First-principles data

SrPdTe (P63/mmc), S on the Te site (S_Te), 1 of 18 replaced / HSE06 / substitutional energy 0.19 eV
NiCo2O4 (I41/amd), neutral Co-on-Ni antisite, 28-atom cell / r2SCAN (remark: doubtful: the run may have ended in a false, metastable or unconverged electronic or spin state) / average nearest-neighbor outward relaxation at the defect site -0.033 angstrom / maximum atomic displacement in the host lattice 0.161 angstrom
ScTe2(001) (Immm), d_slab = 13.5 Å / PBEsol / surface energy γ 1.32 J/m2
cesium silver iron chloride (Cs2AgFeCl6) (Fm-3m), (110) facet, d_slab = 10.7 Å / HSE06 (remark: not the ground state) / electron affinity 4.86 eV
NaCa3Bi2H (Immm) / HISS+SOC / computed bandgap 1.26 eV
Ag2CuAl4 (Imm2) / EAM (force field) / V/N 16.1 Å^3/atom
MnRh6Al5 (Cmmm) / PBEsol / formation enthalpy -0.95 eV atom⁻¹
CaAu2GaAl (I-4m2), (100) surface, 6.2 Å film / r2SCAN+SOC (remark: doubtful: it includes the strain energy of another functional's geometry) / surface energy γ 1.04 J/m2
Rh3Cu4 (I4/mmm) / PBEsol / V/N 12.4 Å^3/atom
W2Ag2CuAl3 (P4mm), vanadium on the W site (next to 4 Ag, 4 Al and 4 Cu), 1 of 8 replaced / PBEsol+DMFT / largest paramagnetic-state d-shell local moment at long times 2.845 μ_B / largest unscreened (instantaneous) d-shell local moment 3.184 μ_B
La3Pt2NiZnSn2 (Amm2) / r2SCAN / N(E) within ~0.2 eV of E_F 0.608 states/eV per atom
Sr2Sb2O2S3 (C2/m), N on the S site (N_S) (10-fold site), 1 of 9 replaced / PBEsol / computed largest eigenvalue gap in the neighborhood of the Fermi level 0.752 eV / computed E_LUMO − E_HOMO 0.000 eV [measured: undoped Sr2Sb2O2S3 (P21/c): band gap = 2.44 eV (powder, diffuse reflectance)]